formula  space group  experiment  method  volume [Å3/atom]
orthorhombic Ra$_2$SiO$_4$  Pnma, No. 62  -  DFT-r2SCAN  17.2
hexagonal Pt$_2$PbBi  P-6m2, No. 187  -  DFT-r2SCAN  22.7
RbGeF3  P21/m  -  DFT-r2SCAN  19.8
orthorhombic zirconium tritelluride  Pmmn, No. 59  ZrTe3 (P21/m): volume 28.95 Å³/atom (293 K, diffraction)  r2SCAN+D4  30.3
NaB5C  P4mm  -  DFT-r2SCAN  9.6
tetragonal Re$_2$Al$_3$Si  P4mm, No. 99  -  DFT-PBEsol  13.8
monoclinic TaO$_2$(ClO$_2$)  P2$_1$, No. 4  -  DFT-PBEsol  14.6
monoclinic BiCuO$_2$  P2/c, No. 13  -  DFT-PBEsol  17.6
Li3RhH4  I4/mmm  -  DFT-r2SCAN  7.6
Rh2S3  P21/m  Rh2S3 (Pbcn): volume 15.54 Å³/atom (diffraction)  DFT-r2SCAN  17.7
triclinic magnesium chlorite  P-1, No. 2  -  r2SCAN+rVV10  14.2
monoclinic TiTeSe  P2/m, No. 10  -  DFT-r2SCAN  26.1